formula  symmetry  system  theory  result  measured
HfTa5C6  P-3m1  -  r2SCAN  E$_{form}$ -0.8 eV/atom  -
WMoO6  Pmma  -  PBE  unit-cell parameter a 7.539 Å; lattice parameter b 7.538 Å; c 4.067 Å; crystal density 5.399 g/cm³; nearest-neighbor distance averaged over all atoms 1.822 Å  -
α-quartz germanium oxide  -  -  PBEsol  lowest ω$_{opt}$(Γ) (< 0 if imaginary) 118.4 cm-1  -
monoclinic Hf$_{2}$O$_{8}$SiZr  Cm  -  PBE  unit-cell parameter a 15.77 Å; lattice parameter b 3.213 Å; c 6.173 Å; crystal density 6.417 g/cm³; nearest-neighbor distance averaged over all atoms 1.895 Å; cell angle beta (conventional cell) 91.40 °  -
orthorhombic MoN$_{2}$Ti$_{3}$  Imm2  -  PBEsol  volume 12 Å^3/atom  -
MnFeNi6  Fm-3m  -1.5% biaxial strain in the (001) plane  MEAM (force field)  E$_{strain}$ 3.573 meV atom⁻¹; average in-plane stress (σ$_{xx}$ + σ$_{yy}$)/2 (tensile > 0) -3.473 GPa  -
rock-salt InP  Fm-3m  -  PBEsol  mean density of states in a window of roughly ±0.2 eV centred on E$_{F}$ 0.529 states/eV per atom; mean Fermi speed 7.428 10⁵ m/s  -
trigonal ordered GaP$_{0.5}$As$_{0.5}$  P3m1  -  LDA  volume 21 Å^3/atom  -
MgCr4S8  R3m  -  PBE  mean density of states in a window of roughly ±0.4 eV centred on E$_{F}$ 0.381 states/eV per atom; spin polarisation of the electronic states near the Fermi level 89.00 %; largest on-site spin moment 2.799 μ_B  -
GeSb2Te4  R-3m  -  PBEsol  volume 29 Å^3/atom  -
MgZnTe2  P3m1  -  HSE06@PBE  computed smallest direct gap 2.379 eV  -
tetragonal AlAs$_{2}$Ga$_{2}$P  I$\bar{4}$m2  uniaxial strain ∥ [100]: -0.75%  PET-OMAD-S+D3(BJ) (machine-learned potential)  E$_{strain}$ 0.386 meV atom⁻¹; stress along the uniaxial loading direction (positive for tension) -0.787 GPa  -
LiHg  R-3m  -  r2SCAN  mean density of states in a window of roughly ±0.2 eV centred on E$_{F}$ 0.301 states/eV per atom  -
orthorhombic Al$_{2}$GaN$_{3}$  Immm  -  GW (G₀W₀@PBE)  computed smallest direct gap 3.986 eV  Al2GaN3 (alloy, P63mc): band gap = 4.87 eV (film, optical transmittance and reflectance)
orthorhombic MnO$_{4}$Os  Cmmm  -  PBEsol  mean density of states in a window of roughly ±0.2 eV centred on E$_{F}$ 0.519 states/eV per atom; spin polarisation of the electronic states near the Fermi level -5.43 %; largest on-site spin moment 2.303 μ_B  -
CdSiN2  R3m  -1% biaxial strain in the (0001) plane  PBEsol  volume 12 Å^3/atom  -